At the DFT (PBE) level, HfGe₂SiO₈ (space group C2/m, No. 12) shows a computed band gap of 2.66 eV. According to LDA (VWN)+SOC, LiHgP (space group F4̄3m, No. 216) (remark: doubtful: the gap is so narrow that the bands may be crossed or inverted) has a computed smallest direct gap of 0.050 eV. At the DFT (PBE) level, Er₂Nd₅Mn₈Si₁₀ (space group Cmmm, No. 65) (remark: 4f levels left out) shows a computed gap between filled and empty bands at the mesh's k-points, which can be wider than the band gap (0 if under 0.1 eV) of 0.00 eV. According to DFT (PBE), Co₂PtPd (space group P4mm, No. 99) (under biaxial strain of -3.6% in the (110) plane, other dimensions fixed) has a mean distance to the nearest neighbour of 2.564 Å, a shortest distance from Pd to its first shell of neighbours of 2.556 Å and a longest distance from Pd to its first shell of neighbours of 2.631 Å. According to rev-vdW-DF2, half-Heusler ScNiSb (space group F4̄3m, No. 216) (remark: doubtful: the gap is so narrow that the bands may be inverted) has a hole mass (harmonic mean over directions) of 0.347 m_e. According to DFT (PBE), Ag (space group Fm-3m) (remark: doubtful) has a density of states within about 0.2 eV of the Fermi level of 0.276 states/eV per atom. At the DFT (PBEsol) level, ScInN₂ (space group P6̄m2, No. 187) (+3.6% strain applied along the [0001] axis) shows an energy relative to the unstrained cell of 9.340 meV/atom and a uniaxial stress, positive in tension of 5.821 GPa. At the DFT (PBEsol) level, boron phosphide (space group P6₃mc, No. 186) (under an applied pressure of 10 GPa) shows a computed smallest direct gap of 2.723 eV. Experimentally, BP (F-43m) has a smallest direct gap of 4.25 eV (film, photo- and electroreflectance). According to DFT (PBE), HZO (space group Pmmn, No. 59) (+0.8% strain applied along the [001] axis) has a longest distance from Zr to its first shell of neighbours of 2.074 Å and a mean transverse strain of -0.075 %. According to TPSS, RuFe₂Ni (space group P4/mmm, No. 123) (under an applied pressure of 20 GPa) has a net magnetic moment of 1.25 μB/atom. According to r2SCAN meta-GGA, NaInTe₂ (space group I4/mcm, No. 140) has a density of 5.138 g/cm³, a mean distance to the nearest neighbour of 3.010 Å, a lattice constant a of 8.371 Å, a lattice constant c of 7.251 Å and a mean distance from the Na site to its 10 nearest neighbours of 3.572 Å. Measurements on it find a = 8.33 Å. According to DFT (PBEsol), R-manganese dioxide has a density of 4.921 g/cm³, a mean distance to the nearest neighbour of 1.863 Å, a lattice constant a of 9.204 Å, a lattice constant b of 2.833 Å, a lattice constant c of 4.500 Å and a mean distance from the O site to its 3 nearest neighbours of 1.881 Å. When it is measured, the density is 4.83 g/cm³ (ramsdellite, measured specific gravity) and a = 9.269 Å (single crystal, 295 K, single-crystal X-ray diffraction, on the paper's own axes).